First-principles data

[DFT (PBEsol)] Ba3ZrTi2O9 in P4mm, #99, +2.25% (001) biaxial strain: calculated lowest direct bandgap = 1.859 eV
[HSEsol] In2O3 in C2/m: calculated lowest direct bandgap = 2.167 eV; vs experimental value: In2O3 (cubic, Ia-3): band gap 2.8 eV (direct)
[DFT (PBE)] Ta3NbO10 in Pm, #6, +3.6% biaxial (001) strain at constant perpendicular cell length: calculated lowest direct bandgap = 2.653 eV
[GW (G0W0 from PBE)] AlN in F-43m: calculated lowest direct bandgap = 5.504 eV; vs experimental value: AlN (F-43m): smallest direct gap 5.93 eV (film, spectroscopic ellipsometry)
[DFT (PBEsol)] SnO2 in P3121: calculated lowest direct bandgap = 1.742 eV; vs experimental value: SnO2 (rutile, P42/mnm): band gap 3.5 eV
[GW (G0W0 from PBE)] MgZnO2 in P3m1, #156: calculated lowest direct bandgap = 3.091 eV; vs experimental value: MgZnO2 (alloy, P63mc): band gap 4.5 eV (film)
[PBE0@PBE] Ba2CaHf3O9 in P4/mmm, #123: calculated lowest direct bandgap = 6.364 eV
[PBE+U] Cu2GaInO4 in P-3m1, #164: calculated lowest direct bandgap = 1.685 eV